DFT results

When cesium manganese bromide (CsMnBr3) (space group No. 194) is calculated with r2SCAN0 (remark: in its own antiferromagnetic order), the magnetic moment is 0.00 μB per atom. We ran LAK on L21 Ni2TaAl and found that its volume is 13.5 Å³ per atom. We ran optB86b-vdW on bismuth zinc oxyborate (Bi2ZnB2O7) (space group No. 32) and found that its calculated least direct gap is 2.66 eV. We ran GGA-PBE on A15 V3Ge (space group Pm-3n) and found that its lattice constant a is 4.763 Å. Experiment gives it a = 4.759 Å (β-W type). We ran B3LYP on Sr-åkermanite (strontium magnesium disilicate) (space group No. 113) (geometry optimized with r2SCAN) and found that its calculated band gap is 6.70 eV. In the lab, it shows an optical gap of 7.0 eV (roughly, between 10 K and room temperature, from the excitation spectra of Eu²⁺). When delafossite cuprous ferrite (space group No. 166) is calculated with RPBE (remark: the highest polar mode's), the TO phonon at Γ is 553 cm⁻¹. When rutile magnesium fluoride (space group No. 136) (geometry optimized with r2SCAN) is calculated with HISS, the calculated least direct gap is 10.80 eV. Measurements on MgF2 (P42/mnm) find an optical gap of 11.8 eV (single crystal). When Td-tungsten ditelluride is calculated with PET-MAD, harmonic, on a structure that the potential relaxed and DFT didn't (remark: without LO-TO splitting), the highest zone-center phonon is 231 cm⁻¹.